Compound  Symmetry  Case  experiment  Functional  Remark  Result
ZrTiCl8 (zirconium titanium chloride)  P2, #3  -  -  GW (G0W0 from PBE)  -  calculated smallest direct gap 5.064 eV
WMoO6 (tungsten molybdenum oxide)  P4mm, #99  +1% biaxial strain in the (001) plane  -  HSE06@PBE  -  calculated band gap 1.80 eV
Mn-Cu-Cd compound MnCuCd2  P4/mmm, #123  -2.4% biaxial strain in the (001) plane  -  GGA-PBEsol  -  net moment 0.93 μB/atom
2H-WSe2  P63/mmc  at 0.5 GPa  WSe2 (P63/mmc) at ambient pressure: a = 3.28 Å; WSe2 (hexagonal, P63/mmc) at ambient pressure: density = 9 g/cm³  PBE+D3(BJ)  -  lattice constant a 3.273 Å; lattice constant c 12.71 Å; density 9.625 g/cm³; mean distance to the nearest neighbour 2.532 Å; shortest distance from Se to its first shell of neighbours 2.532 Å; longest distance from Se to its first shell of neighbours 2.532 Å
Hf-Ni-Cu compound Hf2NiCu  Amm2, #38  +1.6% biaxial strain in the (010) plane, other dimensions held  -  WC  doubtful: the average over energy may be far from the value at the Fermi level itself, and can even change the other way  density of states within about 0.2 eV of the Fermi level 0.981 states/eV per atom
2H-tungsten disulphide  P6_3/mmc, #194  -  -  optB88-vdW  -  lowest optical phonon at the zone centre (negative if imaginary) 25.82 cm⁻¹
TiSnS4  -  sheet, +4.8% biaxial strain in its plane  -  GGA-PBEsol  -  energy relative to the unstrained cell 38.33 meV/atom; mean in-plane stress, positive in tension 3.375 N/m
CdI2-type magnesium diiodide  -  -2% biaxial strain in the (0001) plane  -  HSE06  -  calculated band gap 4.41 eV
barium silicide  P6/mmm, #191  at 1 GPa  -  GGA-PBEsol  -  change in volume -1.589 %
La2MgSnO6 (lanthanum magnesium tin oxide)  P4/mmm, #123  -  -  GGA-PBEsol  -  volume 12.6 Å³/atom
K4NaCl5 (potassium sodium chloride)  R-3m, #166  -  -  MACE-MPA-0 (machine-learned potential)  -  volume 30.7 Å³/atom
wurtzite AlN  P63mc  -  volume = 10.43 Å³/atom (diffraction)  PBEsol+D3  -  volume 10.4 Å³/atom
AgFeSbO4  P4_322, #95  -  -  PBE+U  -  lattice constant a 6.598 Å; lattice constant c 8.566 Å
Pd3PtNiSi5 (palladium platinum nickel silicide)  P4mm, #99  -  -  PET-OMat-S (machine-learned potential)  -  lowest optical phonon at the zone centre (negative if imaginary) 23.63 cm⁻¹
CaF2-type cobalt disilicide  -  -  volume = 12.87 Å³/atom (diffraction)  GGA-PBE  -  volume 12.8 Å³/atom
Ge2PbC3  -  isolated sheet, +4.8% biaxial strain in its plane  -  GGA-PBEsol  -  density of states within about 0.2 eV of the Fermi level 0.153 states/eV per atom; energy relative to the unstrained cell 59.77 meV/atom; mean in-plane stress, positive in tension 14.43 N/m